Calculated properties

| Formula | Symmetry | Method | Volume per atom [Å³ per atom] | lab value |
|---|---|---|---|---|
| LiNbWO6 | R3 | r2SCAN+rVV10 | 11 | LiNbWO6 (P-421m): volume = 11.29 Å³/atom (diffraction) |